Simulation summary

DFT-PBEsol predicts that Na4K2I5Cl [C2/m] (+3.6% shear strain between [010] and [001]) has a mh* (harmonic average over directions) of 0.903 m_0, an E_strained − E_unstrained of 1.064 meV/atom and a shear stress τ of 0.280 GPa.

N12-SX predicts that MnSnCl₆ [P312] (remark: not the ground state) has a calculated E_gap of 1.9 eV.

TM gives Ge₄SeTe₃ [Pmc2₁] a mh* (harmonic average over directions) of 0.142 m_0.

DFT-HSE06 gives LaZnGa₃ [I4̄m2] (+5.4% shear deformation between [100] and [001]) an electronic density of states near the Fermi level (within about 0.2 eV) of 0.176 states/eV per atom.

DFT-HSE06 gives Mg3MnO4 [Pmmm] (+1.6% biaxial strain in the (010) plane) a net magnetic moment μ of 0.0 μ_B/atom.

r2SCAN+rVV10 gives Si [Cmcm] a ρ_calc of 2.943 g/cm³, a nearest-neighbor distance averaged over all atoms of 2.520 angstrom, an a-axis lattice constant of 3.496 angstrom, a lattice constant b of 3.636 angstrom, a lattice parameter c of 4.987 angstrom and a shortest interatomic distance involving Si of 2.520 angstrom. As measured, Si (Fd-3m) has a density of 2.33 g/cm³ (bulk).

DFT-HSE06 predicts that Ca₃Ga₃Si₂SbO₁₄ [P321] (remark: doubtful) has a mh* (harmonic average over directions) of 4.140 m_0.

DFT-r2SCAN predicts that Mg₂Cd₃S₃Se₂ [Imm2] (+0.5% uniaxial deformation along [001]) has an E_strained − E_unstrained of 0.037 meV/atom and a uniaxial stress (tension positive) of 0.123 GPa.

SevenNet-0 (machine-learned potential) gives CaLiBi [P6₃/mmc] a lowest zone-centre optic mode frequency (negative when imaginary) of -136.7 cm⁻¹.

rVV10 predicts that C₁₀H₂₀N₆NiO₈S₂ [P1̄] (at 2 gigapascals) has an a-axis lattice constant of 6.290 angstrom, a lattice constant b of 8.092 angstrom, a lattice parameter c of 8.774 angstrom, a ρ_calc of 1.984 g/cm³, a nearest-neighbor distance averaged over all atoms of 1.165 angstrom and a minimum first-shell coordination distance d_min of S of 1.731 angstrom. When C10H20N6NiO8S2 (P-1) is measured, a = 6.389, b = 8.488, c = 8.948 Å (293 K, X-ray diffraction, on the paper's own axes).

DFT-PBEsol gives Ga3Al2P4Bi [R3m] a V/N of 22 A^3/atom.

revPBE0 predicts that Ag₄TeF₂ [I4/mmm] has a calculated lowest direct bandgap of 4.315 eV.